Simulation summary

Formula, Symmetry, Case, Functional, Remark, Result, lab value
wurtzite AlAs, P63mc, +2% biaxial strain in the (0001) plane, GGA-PBE, -, V/N 24.3 Å3/atom, unstrained AlAs (F-43m): volume 22.67 Å³/atom (diffraction)
BiZnK4As, R3m, -, LDA, -, effective mass of electrons 0.20 mₑ, -
Mo3TaS8, -, sheet, GFN1-xTB (tight binding), -, calculated VBM–CBM gap 0.00 eV, -
AsNbO4, Cmcm, constrained to the AsVO4 lattice, HSE, -, calculated VBM–CBM gap 0.97 eV, -
RuSrO3, I4/mcm, +2.4% (001) biaxial strain, GGA-PBEsol, -, magnetic moment 0.33 Bohr magnetons per atom, "unstrained RuSrO3 (orthorhombic perovskite, Pnma): saturation moment per atom 0.32 μB (single crystal, magnetization)"
β-Si3N4, P63/m, +1.5% biaxial strain in the (0001) plane, GGA-PBE, without LO-TO splitting, highest optical phonon frequency at Γ 999 1/cm, unstrained Si3N4 (P63/m): highest zone-centre phonon 1047 cm⁻¹ (Raman)
Co5RuTaNb, Pmm2, P = 5 GPa, r²SCAN, -, d_max from Nb to its first coordination shell 2.605 angstrom; volume change -1.791 %, -
PtNi5, C2/m, -, PBE+rVV10L, -, density of states at the Fermi energy 1.673 states/eV per atom; spin polarization near EF -79.74 %; maximum local spin moment 0.698 μ_B, -
SnZnCu2SSe3, Cm, +2% (001) biaxial strain, GGA-PBEsol, -, d_max from Sn to its first coordination shell 2.595 angstrom; ε⊥ (normal to the (001) plane) -2.586 %, -
SnSe2, -, "sheet, ε_biax = +0.5% in plane", GGA-PBE, -, lowest zone-center optical phonon frequency (negative if imaginary) 103.7 1/cm, -
Ni3Pd, Cmmm, -, MEAM (force field), -, V/N 12.1 Å3/atom, -
RuNiAl2, P4/mmm, -, GGA-PBE, doubtful: it includes the strain energy of another functional's geometry, formation energy from the elements -0.67 eV atom⁻¹, -
ordered Ge0.25Si0.75, Pm, -1.5% (001) biaxial strain, GFN1-xTB (tight binding), -, energy difference ΔE with respect to the unstrained lattice 5.659 meV/atom; average of the two in-plane principal stresses (tension taken as positive) -2.729 GPa, -
AlNbO4, Pbcn, -1.2% biaxial strain in the (001) plane, GGA-PBEsol, without LO-TO splitting, highest optical phonon frequency at Γ 855 1/cm, -
CoLaO3, Imma, -3% (010) biaxial strain, GGA-PBEsol, -, V/N 10.7 Å3/atom, unstrained CoLaO3 (Pm-3m): volume 11.15 Å³/atom (diffraction)
NiCo2RuSi8, R3m, -1% uniaxial strain parallel to [0001], MACE-MPA-0 (machine-learned potential), -, energy difference ΔE with respect to the unstrained lattice 0.691 meV/atom; longitudinal stress in uniaxial tension (+) or compression (−) -1.639 GPa, -
OI-HfO2, -, +1.6% (001) biaxial strain, CHGNet 0.3.0 (machine-learned potential), -, V/N 11.9 Å3/atom, unstrained HfO2 (Pbca): volume 11.04 Å³/atom (diffraction)
WVC2, Pmm2, -, GGA-PBEsol, -, mean density of states in a window of roughly ±0.2 eV centred on EF 0.720 states/eV per atom; average Fermi velocity 3.042 10⁵ m/s, -
AlB3P4, Imm2, -, rev-vdW-DF2, -, mean density of states in a window of roughly ±0.4 eV centred on EF 0.187 states/eV per atom, -
WMoO6, Cmmm, -, HSE06@PBE, -, calculated minimum direct energy gap 1.849 eV, -
PF5, P63/mmc, -, LDA, -, calculated VBM–CBM gap 7.33 eV, -
BaSrTi2O6, Imm2, +3.6% biaxial strain in the (010) plane, MACE-MPA-0 (machine-learned potential), -, V/N 13.5 Å3/atom, -
InAgNi, P3m1, -, rSCAN, -, mean density of states in a window of roughly ±0.2 eV centred on EF 0.464 states/eV per atom, -
Co8NbTa2Ti, R3m, "under uniaxial strain of +1.6% in the [0001] direction, other dimensions fixed", r2SCAN+rVV10, -, mean density of states in a window of roughly ±0.4 eV centred on EF 1.086 states/eV per atom; spin polarization near EF 2.08 %; maximum local spin moment 1.460 μ_B, -
hexagonal LiO, P63/mmc, -1.5% (0001) biaxial strain, PBE0@PBE, -, calculated VBM–CBM gap 5.16 eV, "unstrained LiO (P63/mmc): optical gap 3.0 eV (powder, 295 K, UV/Vis diffuse reflectance)"
AgCuKI3, Pmm2, -, PBE+D3, -, hole effective mass (harmonic mean over directions) 1.647 mₑ; G_VRH 5.22 GPa; isotropic Young's modulus in the Voigt–Reuss–Hill (VRH) scheme 14.58 GPa, -
AlSe, -, "sheet, uniaxial strain εxx = +1.5%, x ∥ shortest lattice vector", LDA, -, calculated VBM–CBM gap 1.55 eV, -
RuTiS4, Cmmm, at 10 GPa, GGA-PBE, -, V/N 17.3 Å3/atom, -
Cd4CaSrSb4, P-3m1, +1% (0001) biaxial strain, GGA-PBEsol, -, cell length a 4.720 angstrom; c-axis lattice parameter 15.11 angstrom; density 6.063 g/cc; mean nearest-neighbor separation 2.962 angstrom; shortest bond length from Ca to its first coordination sphere 3.234 angstrom; d_max from Ca to its first coordination shell 3.234 angstrom, -
ZnMg3SeTe3, R3m, -, GGA-PBE, -, effective mass of electrons 0.15 mₑ, -
Al5Ni2, I4/mmm, -1.2% uniaxial strain parallel to [110], MACE-MPA-0 (machine-learned potential), -, V/N 13.9 Å3/atom, -
SnS2, Pa-3, -, PBE+D3(BJ), -, density 4.824 g/cc; mean nearest-neighbor separation 2.584 angstrom; cell length a 6.314 angstrom; min. NN distance for Sn 2.584 angstrom, SnS2 (P-3m1): density 4.5 g/cm³ (288 to 298 K)